Calculated properties

At the PBEsol level, Y3RuZn2 in P4/mmm shows a room-temperature resistivity of 35.7 μΩ·cm.
At the r2SCAN level, Ta2MoW5 in P-4m2 shows a room-temperature resistivity of 5.2 μΩ·cm.
According to PBEsol, HfZrAg2Cu2Al2 in P-4m2 has a room-temperature resistivity of 24.3 μΩ·cm.
Experiment gives unstrained YNi2B2C (I4/mmm) a resistivity of 36 μΩ cm (single crystal, 300 K). At the PBEsol level, YNi2B2C in I4/mmm (+2.4% equibiaxial strain in (100)) shows a room-temperature resistivity of 34.1 μΩ·cm.
According to PBEsol, Ba2Zn3Sn in Pmm2 has a room-temperature resistivity of 71.4 μΩ·cm.
At the r2SCAN level, Y2PtCuAl4 in Amm2 shows a room-temperature resistivity of 21.5 μΩ·cm.
At the PBEsol level, LaAuZn2Si in Imm2 shows a room-temperature resistivity of 19.6 μΩ·cm.
At the PBEsol level, SrSn5 in P6/mmm shows a room-temperature resistivity of 29.0 μΩ·cm.
In the lab, V2AlC (MAX phase) shows a resistivity of 25 μΩ cm (300 K, residual resistivity ratio 7.1). According to r2SCAN, V2AlC in R3m has a room-temperature resistivity of 19.3 μΩ·cm.
At the PBEsol level, Zr5MoC2N4 in P-6m2 shows a room-temperature resistivity of 44.9 μΩ·cm.
Measurements on LuSi (Cmcm) find a resistivity of 77 μΩ cm (298 K). According to r2SCAN, LuSi in Cmcm has a room-temperature resistivity of 19.0 μΩ·cm.
At the PBEsol level, GeCu3 in P63/mmc shows a room-temperature resistivity of 7.5 μΩ·cm.
At the r2SCAN level, RhZnCu4 in F-43m shows a room-temperature resistivity of 15.5 μΩ·cm.
At the r2SCAN level, Ti2HfN3 in Immm shows a room-temperature resistivity of 24.8 μΩ·cm.
As measured, Nb2C (hcp, P63/mmc) has a resistivity of 65 μΩ cm (298 K). At the PBEsol level, Nb2C in Pnnm shows a room-temperature resistivity of 18.7 μΩ·cm.
At the PBEsol level, La2PtAgZn4 in Amm2 shows a room-temperature resistivity of 45.8 μΩ·cm.
According to r2SCAN, LaNiRuGe2 in I-4m2 has a room-temperature resistivity of 22.3 μΩ·cm.
At the PBEsol level, YRuIrGa2 in I-4m2 shows a room-temperature resistivity of 71.1 μΩ·cm.
According to r2SCAN, Zn2InAl2 in I4/mmm has a room-temperature resistivity of 7.8 μΩ·cm.
According to r2SCAN, LaGa2 in I41/amd has a room-temperature resistivity of 66.5 μΩ·cm.
At the r2SCAN level, Ta4C2PS in P-6m2 (at the lattice parameters of V4C2PS) shows a room-temperature resistivity of 18.1 μΩ·cm.
According to PBEsol, YZnBC in P4/nmm has a room-temperature resistivity of 22.7 μΩ·cm.
At the PBEsol level, VSi in P213 shows a room-temperature resistivity of 26.3 μΩ·cm.
According to PBEsol, AgCu2Al in I4/mmm has a room-temperature resistivity of 5.4 μΩ·cm.